Simulation summary

According to r2SCAN, AlB2-type MgB2 (-0.5% uniaxial strain along [11-20]) has a theoretical E_gap of 0.0 eV. In the lab, unstrained MgB2 (P6/mmm) shows a band gap of 0 eV (a metal, no gap). According to PBEsol, B2 TiRu (+3% biaxial strain in the (110) plane, other dimensions held) has a theoretical E_gap of 0.0 eV. In experiments on unstrained TiRu (B2, Pm-3m), the band gap is 0 eV (a metal, no gap). At the PBEsol level, 3C-SiC [F-43m, No. 216] (-0.8% uniaxial strain along [110]) shows a directionally averaged hole effective mass (harmonic mean) of 0.494 m₀, a Hill shear modulus of 188.2 GPa, an E_VRH of 442.3 GPa, an elastic strain energy of 1.020 meV atom⁻¹ and a σ (uniaxial, tension positive) of -3.739 GPa. Experimentally, unstrained SiC (3C, F-43m) has a hole mass of 0.45 m_e. Experimentally, unstrained SiC (F-43m) has a Young's modulus of 450 GPa (polycrystal, CVD, average of commercial grades). Experimentally, unstrained SiC (zinc blende (3C, beta), F-43m) has a shear modulus of 192 GPa (quoted earlier experiment). At the PET-OMAD-S (machine-learned potential) level, TaNbC2 [P4/mmm, No. 123] (remark: without LO-TO splitting) shows a highest-frequency Γ mode without LO–TO splitting of 606 1/cm. According to PBEsol, GaAlP2 [P-4m2, No. 115] has an average volume per atom of 20 A^3/atom. At the PBEsol level, B1 YAs shows a room-temperature resistivity of 20 uOhm cm. According to r2SCAN, hcp Ba [P63/mmc] has a density of states within about 0.4 eV of the Fermi energy of 1.734 states/eV per atom, a Drude plasma energy ħω_p averaged over directions of 2.153 eV, a Drude ħω_p (ab-plane component) of 2.165 eV, a bare c-axis plasma frequency ω_p,c of 2.128 eV, a ρ_0λ averaged over transport directions of 31.38 10⁻¹⁶ Ω m² and a ρ_0λ within the basal plane of 32.14 10⁻¹⁶ Ω m². According to PBEsol, AlB2-type HfB2 (at 5 GPa) has a (ρλ)_c of 23.32 10⁻¹⁶ Ω m². According to PET-OMAD-S (machine-learned potential), Na4IBr3 [Pm-3m, No. 221] has a transverse wave speed c_T in a polycrystalline solid of 1.814 km/s and a Debye temperature from elastic wave velocities of 197.8 K. According to PBEsol, LiZnN [F-43m] (at 15 GPa) has an average volume per atom of 9 A^3/atom. Experiment gives LiZnN (F-43m) at ambient pressure a volume of 9.67 Å³/atom (diffraction). According to r2SCAN, half-Heusler MgCuSb has a density of states within about 0.2 eV of the Fermi energy of 0.098 states/eV per atom. At the PET-OMAD-S (machine-learned potential) level, lonsdaleite Si (+0.8% uniaxial strain along [11-20]) shows an elastic strain energy of 0.480 meV atom⁻¹ and a σ (uniaxial, tension positive) of 0.972 GPa. At the r2SCAN level, NbVSi [P3m1, No. 156] shows an E_form of 0.0 eV/atom. At the PBEsol level, AuIn2 [Fm-3m] (-1% uniaxial strain along [001]) shows an average volume per atom of 23 A^3/atom. As measured, unstrained AuIn2 (Fm-3m) has a volume of 22.91 Å³/atom (diffraction). At the PBE level, galena (PbS) [Fm-3m, No. 225] shows a compression modulus of 53 GPa. Experimentally, it has a bulk modulus of 62 GPa (298 K, adiabatic). According to PBEsol, nickeline (NiAs) [P6_3/mmc, No. 194] (at 4 GPa) has a cell length a of 3.571 Å, a c of 4.907 Å, a theoretical density of 8.186 g/cm^3, a mean nearest-neighbour (NN) spacing of 2.399 Å, a minimum first-shell distance around As of 2.399 Å and a longest As–X distance (X = first-shell neighbor) of 2.399 Å. When NiAs (nickeline, P63/mmc) at ambient pressure is measured, a = 3.602, c = 5.009 Å and the density is 7.8 g/cm³ (printed as specific gravity). At the PBEsol level, pyrite CuS2 shows a density of states within about 0.4 eV of the Fermi energy of 0.494 states/eV per atom, a Hill shear modulus of 40.59 GPa, an E_VRH of 106.4 GPa, a stiffness matrix element C11 of 138.6 GPa, a stiffness matrix element C12 of 71.32 GPa and a stiffness matrix element C44 of 46.01 GPa. According to PBE, Ni3CuIn2 [P-6m2] has a density of states within about 0.2 eV of the Fermi energy of 0.490 states/eV per atom. At the LAK level, Zn2SeTe [P-4m2] (at 6 GPa) shows a theoretical minimum direct band gap of 2.042 eV. Measurements on ZnSe0.5Te0.5 (alloy, F-43m) at ambient pressure find a band gap of 2.12 eV. At the PBEsol level, NiCuAl2 [P-6m2, No. 187] (remark: without LO-TO splitting) shows a highest-frequency Γ mode without LO–TO splitting of 351 1/cm. At the LDA level, AlPO4 [I-4] (at 4 GPa) (remark: doubtful: it relaxed to a cell whose proportions differ from the given one's by over 8%) shows a theoretical E_gap of 6.1 eV. Experiment gives AlPO4 (phase not stated) at ambient pressure an optical gap of 8.1 eV. At the PBEsol level, greenockite (CdS) (at 1.5 GPa) shows a compression modulus of 68 GPa. As measured, CdS (P63mc) at ambient pressure has a bulk modulus of 62 GPa. At the revPBE level, cubic perovskite CsHgF3 [Pm-3m, No. 221] shows an average volume per atom of 21 A^3/atom. As measured, it has a volume of 19.09 Å³/atom (diffraction). At the PET-OMat-S (machine-learned potential) level, Ag2PtCl6 [Fm-3m, No. 225] shows an E_form of -0.5 eV/atom.